Computed values

PBEsol predicts that tetragonal ZrCo2As2 (I4/mmm, No. 139) has a volume of 14.2 Å³ per atom.
r²SCAN+SOC predicts that orthorhombic InHfF5 (Imm2, No. 44) has a volume of 21.3 Å³ per atom.
r²SCAN predicts that BaAu2PbTe4 (I222) has a volume of 35.8 Å³ per atom.
HSE06 predicts that InGa3As4 (Pmm2) (-1% biaxial strain in the (010) plane) has a volume of 23.9 Å³ per atom.
PBEsol predicts that orthorhombic Ga2AlN2P (Imm2, No. 44) ((100) in-plane biaxial strain of +1%) has a volume of 13.9 Å³ per atom.
HSE12s predicts that monoclinic Cd2Rh2Ge (C2/m, No. 12) has a volume of 17.6 Å³ per atom.
As measured, CuSe (P63/mmc) has a volume of 19.31 Å³/atom (diffraction). HSE06+D3(BJ) gives orthorhombic CuSe (Pmmn, No. 59) a volume of 16.7 Å³ per atom.
Measurements on TiPt3 (Pm-3m) find a volume of 14.80 Å³/atom (diffraction). MS-PBEl predicts that Cu3Au-type TiPt3 has a volume of 14.8 Å³ per atom.
optB88-vdW gives RbAcSeTe (R3m) a volume of 39.5 Å³ per atom.
PBEsol gives tetragonal HfZr2SiO8 (I-42m, No. 121) (5 GPa) a volume of 10.3 Å³ per atom.
r²SCAN+D3(BJ)-ATM predicts that trigonal Hf2TaSe4Te2 (P3m1, No. 156) (-0.5% uniaxial strain parallel to [1-100]) has a volume of 26.0 Å³ per atom.
BEEF-vdW predicts that rhombohedral Pd2PtSe6 (R-3, No. 148) has a volume of 21.6 Å³ per atom.